First-principles data

compound  symmetry  case  theory  remark  result  observed
rhombohedral Li$_2$BiNbO$_6$  R3, #146  -  DFT-PBE  -  cell volume per atom 11.4 Å^3/atom  -
Ti2Sn  P63/mmc  at 5 GPa  DFT-PBEsol  -  cell volume per atom 17.0 Å^3/atom  Ti2Sn (P63/mmc) at ambient pressure: volume = 17.81 Å³/atom (diffraction)
cubic SrMgGe  F$\bar{4}$3m, #216  on the lattice of CaMgGe  DFT-PBE  -  electron band mass 0.44 m_0  -
cubic LiPdCd$_2$  Fm$\bar{3}$m, #225  at 5 GPa  DFT-PBEsol  -  cell volume per atom 15.8 Å^3/atom  -
Lu2CoZn4Pb4  Pmm2  -  SevenNet-l3i5 (machine-learned potential)  -  lowest q = 0 optical phonon frequency ν$_{opt}$ (minus sign if imaginary) 27.13 cm-1  -
KBaNiO3  Cmce  -  PBE+U  -  ΔH$_f$ -1.87 eV per atom  -
orthorhombic TaW$_3$  Cmmm, #65  -  DFT-PBE  -  D(E) averaged from about 0.2 eV below to about 0.2 eV above E$_F$ 0.374 states/eV per atom; Fermi-surface average of v$_F$ 7.445 10⁵ m/s  -
cubic Cs$_2$YAgF$_6$  Fm$\bar{3}$m, #225  -  DFT-PBE  -  lowest q = 0 optical phonon frequency ν$_{opt}$ (minus sign if imaginary) 17.09 cm-1; mean electronic dielectric constant ε$_∞$ 2.441; isotropically averaged refractive index n(λ → ∞) 1.562; refractive index difference n$_e$ − n$_o$ 0.000  -
SiO2  P6222  +2% uniaxial strain along [0001], other dimensions held  HSE06@PBE  -  calculated E$_g$ 7.42 eV  unstrained SiO2 (amorphous): band gap = 8.9 eV (approximate)
R8 Ge  R$\bar{3}$, #148  -  DFT-PBEsol  -  length of lattice vector a 9.867 Å; c 5.860 Å; ρ 5.859 g/cm^3; average nearest-neighbor distance 2.485 Å; min. Ge–1NN distance 2.485 Å; longest Ge–neighbour distance in the first coordination sphere 2.535 Å  Ge (Fd-3m): density = 5.323 g/cm³ (at STP)
BaSrTi2O6  R3m  +2% biaxial strain in the (0001) plane, other dimensions held  PET-OMAD-S (machine-learned potential)  -  energy difference ΔE with respect to the unstrained lattice 9.811 meV atom⁻¹; mean in-plane stress σ$_∥$ (positive = tensile) 6.128 GPa  -
GeSi5  Imm2  +2% uniaxial strain along [001]  CHGNet 0.3.0 (machine-learned potential)  -  energy difference ΔE with respect to the unstrained lattice 1.222 meV atom⁻¹; uniaxial normal stress (compression negative) 0.920 GPa  -
monoclinic NiZn$_2$O$_3$  Cm, #8  -  DFT-PBE  not the ground state  maximum atom-resolved spin moment 1.294 μB  -
HfZrCN  Cm  -  PW91  doubtful: it includes the strain energy of another functional's geometry  energy per atom referenced to the P2/m-ordered phase with 25% unlike pairs -0.005 meV atom⁻¹  -
trigonal ordered CGe$_{2.5}$Si$_{2.5}$  P3m1, #156  -  GFN1-xTB (tight binding)  -  Hill-averaged shear modulus G$_H$ 21.24 GPa; VRH Young's modulus 59.11 GPa; second-order elastic constant C$_{11}$ 121.6 GPa; second-order elastic constant C$_{12}$ 87.30 GPa; second-order elastic constant C$_{13}$ 52.20 GPa; second-order elastic constant C$_{33}$ 192.6 GPa  -
SbTaP2I2  P-6m2  cell parameters taken from SbTaAs2I2  rev-vdW-DF2  -  D(E) averaged from about 0.2 eV below to about 0.2 eV above E$_F$ 0.518 states/eV per atom  -
trigonal ordered GaP$_{0.5}$As$_{0.5}$  P3m1, #156  -  DFT-r2SCAN  -  calculated E$_g$ 1.15 eV  GaP0.5As0.5 (alloy, F-43m): band gap = 2.0 eV (300 K)
8H-ZnS  P6$_3$mc, #186  +1% biaxial strain in the (10-10) plane, other dimensions held  DFT-PBEsol  -  average nearest-neighbor distance 2.333 Å; min. S–1NN distance 2.332 Å; longest S–neighbour distance in the first coordination sphere 2.342 Å  -
hexagonal YFe$_2$  P6$_3$/mmc, #194  spins ferromagnetic  DFT-PBE  -  total magnetic moment per atom 0.97 μB/atom  YFe2 (cubic, Fd-3m): saturation moment per atom = 0.967 μB (magnetization)
orthorhombic CdSnHg$_2$Se$_4$  Pmmm, #47  -  MACE-MPA-0 (machine-learned potential)  -  cell volume per atom 25.1 Å^3/atom  -
monoclinic ordered Ge$_{0.5}$Si$_{2.5}$N$_4$  Pm, #6  -  DFT-PBE  -  calculated E$_g$ 4.11 eV  -
trigonal ordered Mg$_{0.5}$Zn$_{0.5}$O  P3m1, #156  P3m1 order with 17% unlike pairs  rigid-ion Morse (force field)  -  cell volume per atom 11.8 Å^3/atom  -
orthorhombic AlSb  Immm, #71  -  DFT-PBE  doubtful: it includes the strain energy of another functional's geometry  energy relative to zinc blende 257.9 meV atom⁻¹  -
monoclinic MnFe$_3$  C2/m, #12  -1% biaxial strain in the (001) plane  PET-OMat-S (machine-learned potential)  -  cell volume per atom 10.8 Å^3/atom  -